First-principles data

| crystal | space group | system | theory | remark | result | experiment |
|---|---|---|---|---|---|---|
| GaAl2N3 | P3m1 | - | DFT (PBEsol) | - | volume 10.8 A^3/atom | - |
| cubic SrF2 | Fm-3m | -0.75% biaxial strain in the (110) plane | DFT (PBEsol) | - | strain energy 0.953 meV/atom; average in-plane stress (σ$_{xx}$ + σ$_{yy}$)/2 (tensile > 0) -0.973 GPa | - |
| trigonal AlC$_2$Nb | P3m1 | - | PET-OMat-S (machine-learned potential) | - | incompressibility 195 GPa | - |
| orthorhombic Al$_3$Ti | Cmmm | - | DFT (PBEsol) | - | volume 15.9 A^3/atom | - |
| Ti2CSn MAX phase | P63/mmc | - | DFT (PBEsol) | - | ΔE$_f$ -0.83 eV/atom | - |
| tetragonal B$_2$PSb | P-4m2 | - | DFT (PBEsol) | - | frequency of the lowest Γ-point optical mode (negative values denote imaginary frequencies) 200.4 1/cm; average lattice thermal conductivity at room temperature 189.0 W/m·K; phonon thermal conductivity κ$_{ph}$ in the plane normal to c at room temperature 215.1 W/m·K; κ$_L$ along the c axis at room temperature 136.8 W/m·K; average lattice thermal conductivity of the isotopically pure crystal at room temperature 247.3 W/m·K | - |
| fluorite CdF$_2$ | Fm-3m | - | optB88-vdW | - | volume 13.6 A^3/atom | volume = 13.03 Å³/atom (diffraction) |
| tetragonal ordered Hf$_{0.5}$Zr$_{0.5}$C | I4$_1$/amd | - | DFT (PBEsol) | - | electron-phonon resistivity at 300 K 15.3 μΩ cm | - |
| LiZnN | F-43m | at 10 GPa | DFT (PBEsol) | - | frequency of the lowest Γ-point optical mode (negative values denote imaginary frequencies) 388.2 1/cm; average lattice thermal conductivity at room temperature 22.81 W/m·K; average lattice thermal conductivity of the isotopically pure crystal at room temperature 29.54 W/m·K | - |
| zincblende CdS | - | - | PBE+D3(BJ) | - | transverse elastic wave velocity in the polycrystal 1.838 km/s; Debye temperature from elastic wave velocities 209.5 K | CdS (P63mc): transverse speed of sound = 1.8 km/s (300 K), Debye temperature = 216 K (calorimetric, low-temperature limit, T = 0; Mn impurity present) |
| tetragonal Cu$_2$KSe$_2$ | I4/mmm | - | DFT-LDA | - | ΔE$_f$ -0.55 eV/atom | - |
| tetragonal CuRuTa$_2$ | I4/mmm | - | AM05 | - | DOS within ~0.2 eV of E$_F$ 0.706 states/eV per atom; ⟨v$_F$⟩ 4.764 10⁵ m/s | - |
| 2H-CSi | P6$_3$mc | biaxially strained by +1% in the (0001) plane | GW (G0W0 from PBE) | - | calculated minimum direct energy gap 4.849 eV | unstrained CSi (cubic, F-43m): smallest direct gap = 6.0 eV (300 K) |
| cubic Li$_2$O | Fm-3m | -3% equibiaxial strain in (001), other strain components zero | DFT (PBEsol) | - | calculated VBM–CBM gap 4.94 eV | unstrained Li2O (Fm-3m): band gap = 8.0 eV |
| delafossite AgInO$_2$ | R-3m | biaxially strained by +1.5% in the (0001) plane | DFT (PBE) | - | strain energy 3.268 meV/atom; average in-plane stress (σ$_{xx}$ + σ$_{yy}$)/2 (tensile > 0) 2.559 GPa | - |
| hexagonal C$_2$TaV | P-6m2 | - | PET-MAD-S 1.6 (machine-learned potential) | - | incompressibility 231 GPa | - |
| rocksalt SY | Fm-3m | - | DFT-LDA | - | DOS within ~0.4 eV of E$_F$ 0.405 states/eV per atom | - |
| SeZn | - | biaxially strained by -1.5% in the (001) plane | DFT (PBEsol) | - | conduction-band effective mass 0.09 mₑ | unstrained SeZn (F-43m): electron mass = 0.17 m_e |
| tetragonal GaIn$_2$P$_3$ | I-4m2 | - | DFT (PBEsol) | - | mass per unit volume 4.612 g/cm^3; mean nearest-neighbour distance 2.460 Å; a 4.046 Å; c-axis lattice parameter 17.26 Å; mean distance between the gallium site and the 4 closest atoms 2.396 Å | - |
| InAl2P3 | I-4m2 | - | SCAN | - | orientationally averaged effective hole mass (harmonic average) 0.317 mₑ | - |
| tetragonal H$_2$Ti | - | shear strain of +3.38% between the [001] and [110] directions | RPBE | without LO-TO splitting | maximum zone-center phonon frequency (no LO-TO splitting) 1332 1/cm | - |
| CdSnF6 | R-3 | - | PBE0@PBE | - | calculated minimum direct energy gap 6.878 eV | - |
| rhombohedral AlBP$_2$ | R3m | uniaxial strain ∥ [0001]: +0.8% | DFT (PBEsol) | - | volume 15.9 A^3/atom | - |
| orthorhombic ordered Ge$_{0.25}$Si$_{0.75}$ | Fmm2 | uniaxial strain ∥ [100]: -1% | DFT (PBEsol) | - | volume 21.7 A^3/atom | - |